Computed values

When ordered PdSe0.5S1.5 [Cc, No. 9] is calculated with optB86b-vdW, the net magnetic moment μ is 0.00 μ_B/atom.
When Cl1 F2 Fe1 [P4/mmm, No. 123] is calculated with r²SCAN+U, the cell volume per atom is 17.6 Å³/atom.
When β-HfNBr [R-3m] is calculated with HSEsol, the cell volume per atom is 18.8 Å³/atom. Measurements on HfNBr (Pmmn) find a volume of 21.12 Å³/atom (diffraction).
When Rh1 Tc3 [Pmmn, No. 59] is calculated with DFT (r2SCAN), the cell volume per atom is 14.0 Å³/atom.